First-principles data

Compound; Symmetry; Case; expt.; Method; Remark; Result
hexagonal WMoS2Se2; No. 187; -; -; optB88-vdW; doubtful; directional harmonic mean hole mass ⟨1/mh*⟩⁻¹ 0.680 m_e
tetragonal Ba2ZrPbO6; No. 123; +2% uniaxial strain along [001], other dimensions held; -; r²SCAN; doubtful; directional harmonic mean hole mass ⟨1/mh*⟩⁻¹ 0.873 m_e
trigonal HfW2Mo3N6; No. 164; at 8 GPa; -; PET-OMat-S (machine-learned potential); -; volume 10 Å3/atom
trigonal W2PtReS8; No. 156; -; -; DFT-LDA; -; "average DOS within approximately ±0.4 eV of the Fermi level 0.458 states/eV per atom; maximum local spin moment 0.001 μ_B"
trigonal MoSTe; No. 156; +2.4% biaxial strain in the (0001) plane; -; DFT-LDA; -; average DOS within approximately ±0.4 eV of the Fermi level 0.116 states/eV per atom
tetragonal Sc2AgCu; No. 99; on the lattice of Ti2AgCu; -; AM05; -; "average DOS within approximately ±0.2 eV of the Fermi level 0.950 states/eV per atom; mean Fermi speed 1.714 10⁵ m/s"
trigonal Hg3S2Se; No. 156; -; -; PET-MAD-S 1.6+D3(BJ) (machine-learned potential); -; bulk modulus 53 GPa
GeTiO4; P21; on the lattice of GeSiO4; -; DFT-LDA; -; calculated smallest direct gap 4.049 eV
Ti4InAl3; Cmmm; -; -; r²SCAN; -; average DOS within approximately ±0.2 eV of the Fermi level 0.775 states/eV per atom
orthorhombic CdP2; No. 33; -; -; GGA-PBEsol; -; me* 0.50 m_e
tetragonal NbAs; No. 109; -; density 7.93 g/cm³ (tetragonal), a = 3.452, c = 11.673 Å (tetragonal NbAs-type, 300 K, powder XRD); GGA-PBEsol; -; "D_calc 8.107 g/cm³; mean nearest-neighbour distance 2.605 angstrom; a-axis length 3.445 angstrom; unit-cell parameter c 11.59 angstrom; average of the 6 shortest interatomic distances from the As site 2.610 angstrom"
Sn3Ge4Si3; Cm; +1% biaxial strain in the (11-20) plane; -; GGA-PBEsol; -; volume 26 Å3/atom
tetragonal GdCoAgB2; No. 119; at 4 GPa; -; GGA-PBEsol; -; "average DOS within approximately ±0.2 eV of the Fermi level 0.731 states/eV per atom; spin polarization P close to the Fermi level -7.33 %; maximum local spin moment 6.815 μ_B"
tetragonal KAg2NbS4; No. 121; -; -; PET-OMAD-S (machine-learned potential); doubtful: it relaxed to a cell whose proportions differ from the given one's by over 8%; lowest q = 0 optical phonon frequency ν_opt (minus sign if imaginary) 26.18 1/cm
rhombohedral Ge2O3H2; No. 148; +0.75% shear strain between [11-20] and [1-100]; -; r2SCAN+D3(BJ); -; "mean nearest-neighbour distance 1.611 angstrom; shortest center-to-vertex distance in the Ge coordination polyhedron 1.492 angstrom; distance from Ge to its farthest first-shell neighbor 1.509 angstrom"
BaPd2P2; I4/mmm; started as I4/mmm; -; rev-vdW-DF2; without LO-TO splitting; highest Γ-point phonon frequency 246 1/cm
orthorhombic Li8Eu7Sn10; No. 65; -; -; PBE+U; -; ΔEf -0.5 eV per atom
hexagonal Nb4C2PS; No. 187; +1.2% biaxial strain in the (0001) plane; -; SCAN; -; average DOS within approximately ±0.2 eV of the Fermi level 0.378 states/eV per atom
trigonal InBNSb; No. 156; -; -; PBE+D3(BJ); -; "Voigt–Reuss–Hill shear modulus 45.27 GPa; Hill-averaged Young's modulus 116.6 GPa; single-crystal elastic constant C11 166.8 GPa; single-crystal elastic constant C12 66.07 GPa; single-crystal elastic constant C13 33.61 GPa; single-crystal elastic constant C33 224.0 GPa"
PbBr2; Cmce; +1% biaxial strain in the (001) plane; -; rev-vdW-DF2; -; distance from Br to its farthest first-shell neighbor 3.066 angstrom
monoclinic Mg4ZnCdO6; No. 6; +0.5% biaxial strain in the (001) plane; -; GGA-PBE; doubtful; directional harmonic mean hole mass ⟨1/mh*⟩⁻¹ 1.601 m_e
tetragonal Pb2ZnF6; No. 139; at 7.5 GPa; -; rVV10; -; relative volume variation -8.032 %
hexagonal BiTeCl; No. 186; +0.8% biaxial strain in the (0001) plane; unstrained BiTeCl (P63mc): a = 4.241 Å; PBE+D3(BJ); -; "a-axis length 4.276 angstrom; unit-cell parameter c 12.35 angstrom; D_calc 6.318 g/cm³; mean nearest-neighbour distance 2.995 angstrom; shortest center-to-vertex distance in the Bi coordination polyhedron 2.980 angstrom; distance from Bi to its farthest first-shell neighbor 3.025 angstrom"
2H-SiGe; -; -1.2% uniaxial strain along [11-20]; Si0.5Ge0.5 (alloy, amorphous): optical gap 1.45 eV (film, hydrogenated a-Si,Ge:H, about 50 at.% Ge, glow discharge, Tauc plot); GGA-PBEsol; -; calculated E_gap 0.2 eV